DFT results

DFT (r2SCAN) gives SrCaPt2Ga (space group Imm2) (remark: without LO-TO splitting) a maximum zone-center phonon frequency (no LO-TO splitting) of 212 cm^-1.
DFT (r2SCAN) gives Ti2AgH2 (space group I4/mmm) (on the lattice of Ti2FeH2) (remark: without LO-TO splitting) a maximum zone-center phonon frequency (no LO-TO splitting) of 1504 cm^-1.
DFT (r2SCAN) predicts that NiAs-type IrSn (space group P63/mmc) (+1.5% biaxial strain in the (11-20) plane, other dimensions held) (remark: without LO-TO splitting) has a maximum zone-center phonon frequency (no LO-TO splitting) of 162 cm^-1.
DFT (LDA) predicts that hcp Ag (space group #194) (+1% biaxial strain in the (11-20) plane) (remark: without LO-TO splitting) has a maximum zone-center phonon frequency (no LO-TO splitting) of 192 cm^-1.
DFT (r2SCAN) predicts that PbGe3Si2N8 (space group #166) (remark: without LO-TO splitting) has a maximum zone-center phonon frequency (no LO-TO splitting) of 837 cm^-1.
DFT (r2SCAN) predicts that Hf3Si2 (space group #127) (remark: without LO-TO splitting) has a maximum zone-center phonon frequency (no LO-TO splitting) of 418 cm^-1.
DFT (PBEsol) gives LuCoPO (space group P4/nmm) (-1.5% biaxial strain in the (001) plane) (remark: without LO-TO splitting) a maximum zone-center phonon frequency (no LO-TO splitting) of 588 cm^-1.
r²SCAN+D3(BJ) predicts that CdI2-type VI2 (+3% uniaxial strain along [1-100], other dimensions held) (remark: without LO-TO splitting) has a maximum zone-center phonon frequency (no LO-TO splitting) of 203 cm^-1.
DFT (PBEsol) predicts that CsPbTlCl6 (space group P312) (+2% biaxial strain in the (11-20) plane, other dimensions held) (remark: without LO-TO splitting) has a maximum zone-center phonon frequency (no LO-TO splitting) of 231 cm^-1.
optB88-vdW gives MoZrS4 (space group #59) (remark: without LO-TO splitting) a maximum zone-center phonon frequency (no LO-TO splitting) of 379 cm^-1.
DFT (PBEsol) gives PtRb2F6 (space group #225) (remark: without LO-TO splitting) a maximum zone-center phonon frequency (no LO-TO splitting) of 578 cm^-1.
DFT (PBEsol) predicts that ordered Cd0.75Zn0.25Pt (space group #139) (remark: without LO-TO splitting) has a maximum zone-center phonon frequency (no LO-TO splitting) of 194 cm^-1.
PET-OMat-S (machine-learned potential) predicts that LaCd2 (space group Fd-3m) (remark: without LO-TO splitting) has a maximum zone-center phonon frequency (no LO-TO splitting) of 159 cm^-1.
r²SCAN+D3(BJ) predicts that ordered Sr0.5Ca0.5I2 (space group #10) (remark: without LO-TO splitting) has a maximum zone-center phonon frequency (no LO-TO splitting) of 192 cm^-1.
DFT (r2SCAN) gives Mn2CoZn (space group P4mm) (-1.5% biaxial strain in the (100) plane) (remark: without LO-TO splitting) a maximum zone-center phonon frequency (no LO-TO splitting) of 260 cm^-1.
PET-OMat-S (machine-learned potential) gives α-InCuSe2 (+1.6% biaxial strain in the (110) plane) (remark: without LO-TO splitting) a maximum zone-center phonon frequency (no LO-TO splitting) of 192 cm^-1. In experiments on unstrained InCuSe2 (I-42d), the highest zone-centre phonon is 212 cm⁻¹ (unpolarised far-infrared reflectivity).
PET-OMAD-S (machine-learned potential) predicts that Co2LaGe2 (space group #139) (remark: without LO-TO splitting) has a maximum zone-center phonon frequency (no LO-TO splitting) of 290 cm^-1.
CHGNet 0.3.0 (machine-learned potential) gives TaLa2NaO6 (space group #14) (+2.25% shear strain between [010] and [100]) (remark: without LO-TO splitting) a maximum zone-center phonon frequency (no LO-TO splitting) of 648 cm^-1.
DFT (PBEsol) predicts that ZnScY2 (space group #99) (remark: without LO-TO splitting) has a maximum zone-center phonon frequency (no LO-TO splitting) of 184 cm^-1.
DFT (PBEsol) predicts that Li4AuNI2 (space group Immm) (remark: doubtful: two programs disagree under PBEsol; without LO-TO splitting) has a maximum zone-center phonon frequency (no LO-TO splitting) of 676 cm^-1.
rev-vdW-DF2 gives hexagonal BN (remark: doubtful: the differences between the cells may be largely numerical noise or rounding; without LO-TO splitting) a maximum zone-center phonon frequency (no LO-TO splitting) of 1353 cm^-1. As measured, it has a highest zone-centre phonon of 1367 cm⁻¹ (hexagonal, AA' stacking, infrared spectroscopy).
DFT (r2SCAN) gives Nb4Rh4SbAs3 (space group P-43m) (remark: without LO-TO splitting) a maximum zone-center phonon frequency (no LO-TO splitting) of 241 cm^-1.
DFT (PBEsol) predicts that LaIrGe (space group P63/mmc) (remark: without LO-TO splitting) has a maximum zone-center phonon frequency (no LO-TO splitting) of 237 cm^-1.
MACE-MPA-0 (machine-learned potential) predicts that V4NbZr (space group #216) (remark: without LO-TO splitting) has a maximum zone-center phonon frequency (no LO-TO splitting) of 203 cm^-1.
DFT (PBEsol) predicts that WY6O12 (space group #148) (-1.5% biaxial strain in the (11-20) plane) (remark: without LO-TO splitting) has a maximum zone-center phonon frequency (no LO-TO splitting) of 801 cm^-1.
DFT (PBEsol) gives La2O2Te (space group #139) (remark: without LO-TO splitting) a maximum zone-center phonon frequency (no LO-TO splitting) of 419 cm^-1.
SevenNet-0 (machine-learned potential) gives Tl4H3F (space group #139) (remark: doubtful: it relaxed to a cell whose proportions differ from the given one's by over 8%; without LO-TO splitting) a maximum zone-center phonon frequency (no LO-TO splitting) of 156 cm^-1.
DFT (r2SCAN) gives Fr2AsCl5 (space group #107) (+1.5% biaxial strain in the (001) plane, other dimensions held) (remark: without LO-TO splitting) a maximum zone-center phonon frequency (no LO-TO splitting) of 365 cm^-1.
HISS predicts that TaNi5 (space group P-62m) (remark: without LO-TO splitting) has a maximum zone-center phonon frequency (no LO-TO splitting) of 302 cm^-1.
hybrid DFT (HSE06) predicts that PbCaSeO6 (space group #149) (remark: without LO-TO splitting) has a maximum zone-center phonon frequency (no LO-TO splitting) of 699 cm^-1.
PET-MAD-S 1.6 (machine-learned potential) gives In6PAs2Sb3 (space group #156) (remark: without LO-TO splitting) a maximum zone-center phonon frequency (no LO-TO splitting) of 305 cm^-1.
DFT (LDA) gives InSb (space group #129) (on the lattice of InBi) (remark: without LO-TO splitting) a maximum zone-center phonon frequency (no LO-TO splitting) of 145 cm^-1. In the lab, unstrained InSb (zinc blende, F-43m) shows a highest zone-centre phonon of 180 cm⁻¹ (Raman spectroscopy).